With PBEsol+D3(BJ), we obtain for intermetallic La6Tl4AlGa (space group C2/m) (remark: doubtful: it includes the strain energy of another functional's geometry) a formation enthalpy of -0.40 eV per atom.
Calculations on Ti3MoGe2 (space group P2/m) with HSE12s+SOC yield a volume per atom of 15.3 Å³ per atom.
With DD-RSH-CAM, we obtain for calcium aluminum sulfide (CaAl2S4) (space group I422) (using the SrAl2S4 cell parameters) a theoretical Eg (direct) of 5.371 eV. When unstrained CaAl2S4 (Fddd) is measured, the band gap is 4.63 eV (single crystal, 300 K, optical energy gap).
With PET-OMat-S (machine-learned potential), we obtain for intermetallic Ca2NiPd (space group Fm-3m) a formation enthalpy of -0.31 eV per atom.
With DFT (PBEsol), we obtain for Ba4Sc4As3P (space group I4mm) an electronic density of states near the Fermi level (within about 0.4 eV) of 1.070 states/eV per atom, a GH of 13.49 GPa, a VRH Young's modulus of 34.17 GPa, a max. Γ phonon freq. (computed cell) of 297.5 cm⁻¹, an energy of mixing ΔE_mix (reference states: BaScAs and BaScP, both in space group P4/nmm) of 1.273 meV/atom and a Poisson's ratio (Hill) of 0.267.
Calculations on CuAu-ordered CuInS2 (space group P-4m2) (+3% biaxial strain in the (100) plane) with r2SCAN meta-GGA yield a c-axis lattice parameter of 5.653 Å, a calculated density of 4.574 g cm⁻³, an average nearest-neighbor distance of 2.385 Å, a shortest S nearest-neighbour distance of 2.339 Å, a first-shell S bond distance (max.) of 2.526 Å and a strain along the (100) plane normal of -2.224 %. When unstrained CuInS2 (tetragonal, I-42d) is measured, the density is 4.73 g/cm³. When unstrained CuInS2 (P-4m2) is measured, a = 3.932, c = 5.498 Å (single crystal, single-crystal X-ray diffraction).
With HSE06 hybrid DFT, we obtain for wurtzite BeS (pressurized to 3 GPa) a theoretical Eg (direct) of 6.286 eV.
With r2SCAN meta-GGA, we obtain for silver gallium selenide (AgGaSe2) (space group P3m1) an electronic density of states near the Fermi level (within about 0.2 eV) of 0.165 states/eV per atom and a Fermi-surface average of vF of 2.292 10⁵ m/s.
Calculations on cesium gold bromide (CsAuBr6) (space group R-3) with r²SCAN+D3(BJ)-ATM (remark: doubtful) yield an ε(0) of 8.7.
With N12, we obtain for tetragonal SrTiO3 (space group I4/mcm) (+3.6% shear strain between [110] and [001]) a strain energy of 4.675 meV/atom and a shear stress of 3.937 GPa.
Calculations on hafnium tungsten oxide (Hf3WO8) (space group Immm) (using the Ir3WO8 cell parameters) with r2SCAN meta-GGA yield a lowest optical-branch frequency at the BZ center (negative for an imaginary mode) of -154.5 cm⁻¹.
Calculations on cesium calcium chloride (Cs2CaCl4) (space group I4/mmm) with r2SCAN meta-GGA yield a max. Γ phonon freq. (computed cell) of 281.3 cm⁻¹.
With DFT (PBEsol), we obtain for iridium germanide (IrGe2) (space group Pnnm) a formation enthalpy of -0.26 eV per atom.
With DFT (PBEsol), we obtain for intermetallic Ba2AlAu (space group P3m1) (using the Ba2MgAu cell parameters) a phonon resistivity ρph perpendicular to c at room temperature of 146.3 micro-ohm cm, a ρc (phonon-limited, 300 K) of 220.6 micro-ohm cm, a total EPC strength λ of 0.929 and an electron MFP at room temperature of 1.973 nm.
With DFT (PBEsol), we obtain for Cs3TaTe2Po2 (space group Fmm2) (remark: without LO-TO splitting) a highest Γ-point phonon frequency of 218 cm⁻¹.
With DFT (PBEsol), we obtain for SnHg6S3Te4 (space group Cm) a calculated density of 8.120 g cm⁻³, an average nearest-neighbor distance of 2.593 Å, a lattice parameter a of 7.490 Å, a b of 28.38 Å, a c-axis lattice parameter of 4.304 Å and an interaxial angle β in the conventional cell of 120.4 deg.